## IrSr<sub>2</sub>H<sub>5</sub> [P4/nmm]
r2SCAN results
crystal density: 5.57 g/cc
energy above the lowest-energy combination of other phases: -46 meV atom⁻¹
E<sub>coh</sub> per atom: 3.50 eV/atom
expt.: IrSr2H5 (fluorite-type metal lattice, Fm-3m): density 5.46 g/cm³

## Ti<sub>2</sub>InKO<sub>6</sub> [Pmc2<sub>1</sub>]
r2SCAN+U results
E<sub>f</sub>: -2.70 eV/atom

## InPb<sub>2</sub>CsO<sub>6</sub> [Cmcm]
r2SCAN+rVV10 results
modulus of elasticity in shear: 21 GPa
E-modulus: 55 GPa

## Hf2PoBr6 [C2/m]
r2SCAN+rVV10 results
volume: 32.3 Å³/atom

## SnCs [P4<sub>2</sub>/nmc]
r2SCAN results
volume: 46.2 Å³/atom
expt.: SnCs (I41/acd): volume 45.51 Å³/atom (295 K, diffraction)

## Mg<sub>3</sub>SiS<sub>4</sub>Br<sub>2</sub> [P2<sub>1</sub>]
diffusion Monte Carlo on cohesion (with LDA's fixed nodes) results
diffusion Monte Carlo cohesive energy: 3.83 eV/atom

## SnSr<sub>3</sub>TeS<sub>7</sub> [P6<sub>3</sub>]
r2SCANh results
theoretical minimum direct energy gap: 3.44 eV
theoretical E<sub>g</sub>^SOC: 3.38 eV
crystal density: 3.69 g/cc
energy above the lowest-energy combination of other phases: 11 meV atom⁻¹

## Al<sub>3</sub>PdGd [I4mm]
r2SCAN results
E<sub>f</sub>: -0.71 eV/atom

## K3VO4 [P21/m]
r2SCAN results
dominant Raman peak position (shifts > 50 cm⁻¹): 844 1/cm
scattering efficiency S of the strongest band at Raman shifts above 50 cm⁻¹: 69.3 10⁻⁹ per cm and steradian
total Raman dS/dΩ (non-LO modes with ω > 50 cm⁻¹): 234.8 10⁻⁹ per cm and steradian
contribution of the strongest Raman mode to the total peak area above 50 cm⁻¹ (without longitudinal optical modes): 29 %
highest Γ-point phonon frequency without LO–TO splitting: 858 1/cm

## AsCl5 [P-43m]
r2SCAN results
E<sub>f</sub>: -0.55 eV/atom

## Li4BiS2Br3 [P3m1]
r2SCAN+D4 results
crystal density: 3.76 g/cc
energy above the lowest-energy combination of other phases: 9 meV atom⁻¹

## GaCo<sub>3</sub>Mn<sub>4</sub>C [P4/nmm]
r2SCAN results
net spin moment: 1.90 μB per atom